First-principles data

- cubic LiNbOsSi [F-43m]: HSE06 hybrid DFT formation energy per atom -0.61 eV/atom
- MgNiP [P-6m2]: SevenNet-0 (machine-learned potential) lowest zone-center optical phonon frequency (negative if imaginary) 169.3 cm-1
- rhombohedral CdHfO3 (cadmium hafnate) [R-3], (10-10) biaxial strain, ε = +0.8%: HSE06 hybrid DFT calculated smallest direct gap 4.647 eV, ΔE vs. the undeformed cell 1.106 meV/atom, average in-plane normal stress (+ tensile, − compressive) 1.663 GPa
- orthorhombic Ga2Se3 (gallium(III) selenide) [Cmc21]: r²SCAN+D3(BJ) density 5.378 g cm⁻³, average nearest-neighbour interatomic distance 2.418 Å, a-axis lattice constant 3.806 Å, b lattice parameter 19.58 Å, c-axis lattice parameter 6.235 Å, average nearest-neighbor distance around Se (CN = 3) 2.514 Å
- cubic CaYCuSi [F-43m]: PET-OMat-S (machine-learned potential) modulus of rigidity (Hill average) 34.31 GPa, Hill-averaged Young's modulus 86.06 GPa, C11 94.60 GPa, C12 40.26 GPa, C44 40.10 GPa, Poisson's ratio ν_H in the Hill approximation 0.254
- hexagonal HfWSe2Te2 [P-6m2]: BEEF-vdW mean atomic volume 26.3 Å³ per atom
- Sc3MgAg2 [P4/mmm]: AM05 mean atomic volume 20.4 Å³ per atom
- hexagonal LiAgRuH6 [P-6m2], using the LiInRuH6 cell parameters: SCAN calculated bandgap energy 0.00 eV
- trigonal SnPb5S6 [P-31m]: GGA-PBEsol lowest zone-center optical phonon frequency (negative if imaginary) -78.19 cm-1
- trigonal Rb2LaScS4 [P-3m1]: PET-MAD-S 1.6 (machine-learned potential) formation energy per atom -2.08 eV/atom
- trigonal SrInSnH [P3m1]: r2SCAN meta-GGA mean atomic volume 24.8 Å³ per atom
- KLiS [P63/mmc]: GGA-PBEsol mean atomic volume 22.1 Å³ per atom
- Ba2AgAuO4 [C2/m]: MACE-MPA-0 (machine-learned potential) modulus of rigidity (Hill average) 24.83 GPa, Hill-averaged Young's modulus 66.32 GPa, maximum phonon frequency at Γ (simulation cell) 471.5 cm-1, Poisson's ratio ν_H in the Hill approximation 0.335, polycrystalline P-wave velocity 3.744 km/s, aggregate shear-wave velocity V_S 1.864 km/s
- orthorhombic Hg4Se3S [Amm2]: r2SCAN meta-GGA mean atomic volume 30.1 Å³ per atom
- tetragonal Ti5WZn2 [I4/mmm]: HSE06 hybrid DFT formation energy per atom -0.06 eV/atom
- SiC [P3m1], -1.5% biaxial strain in the (11-20) plane: GGA-PBEsol (remark: without LO-TO splitting) ω_max(Γ) 953 cm-1; vs experiment: unstrained SiC (3-layer polytype, F-43m): highest zone-centre phonon 795 cm⁻¹ (Raman)
- monoclinic Ca2Sn3O8 [C2/m], [010] axis strained uniaxially by +1%: GGA-PBEsol static relative permittivity 9.8
- orthorhombic GaSc2AlN4 [Pmmm]: SevenNet-0 (machine-learned potential) lowest zone-center optical phonon frequency (negative if imaginary) -166.7 cm-1
- trigonal TaTi2Si3C6 [P3m1]: PET-MAD-S 1.6 (machine-learned potential) modulus of rigidity (Hill average) 108.8 GPa, Hill-averaged Young's modulus 274.1 GPa, C11 360.8 GPa, C12 102.4 GPa, C13 96.57 GPa, C33 399.4 GPa
- monoclinic BiScS3 [P21/m]: r2SCAN meta-GGA direction-averaged hole mass m_h (harmonic mean) 0.572 m_e
- hexagonal Ca2AuCuP2 [P-6m2], (10-10) biaxial strain, ε = -1%: r2SCAN meta-GGA c-axis lattice parameter 7.841 Å, density 5.736 g cm⁻³, average nearest-neighbour interatomic distance 2.610 Å, minimum first-shell distance around P 2.383 Å, maximum first-shell bond length around phosphorus 2.411 Å, strain perpendicular to the (10-10) plane 0.655 %
- tetragonal Nb2VMn3 [P4/mmm]: r²SCAN+rVV10 formation energy per atom -0.04 eV/atom
- tetragonal Au3GaBi2 [I4/mmm]: SevenNet-0 (machine-learned potential) mean atomic volume 24.7 Å³ per atom
- hexagonal YNi3Cu2 [P6/mmm]: WC density of states N(E) averaged over approximately E_F ± 0.2 eV 0.684 states/eV per atom
- Cs2Rb2NaAg3S4 [Fmm2]: GGA-PBEsol m_e* 0.22 m_e
- In2Si2O7 [C2/m]: vdW-DF-cx (remark: without LO-TO splitting) ω_max(Γ) 1083 cm-1; vs experiment: highest zone-centre phonon 1175 cm⁻¹ (infrared spectroscopy)
- hexagonal Ba2CuZnAl2 [P-6m2]: r2SCAN meta-GGA mean atomic volume 28.9 Å³ per atom
- Pd2Fe7 [P-31m]: HSEsol density of states N(E) averaged over approximately E_F ± 0.2 eV 0.317 states/eV per atom, spin polarization near E_F -30.27 %, maximum spin magnetic moment on a single atom 3.246 μB
- orthorhombic Rb2TlAsO4 [Imm2]: GGA-PBEsol formation energy per atom -1.50 eV/atom
- Sc4HfTiIn6 [I4/mmm]: r2SCAN meta-GGA lowest zone-center optical phonon frequency (negative if imaginary) 67.24 cm-1
- triclinic Cd2Mg3ZnS6 [P1]: r2SCAN meta-GGA average nearest-neighbor distance around Mg (CN = 4) 2.446 Å
- ZrNbCSi [P-3m1]: HSE06 hybrid DFT formation energy per atom -0.78 eV/atom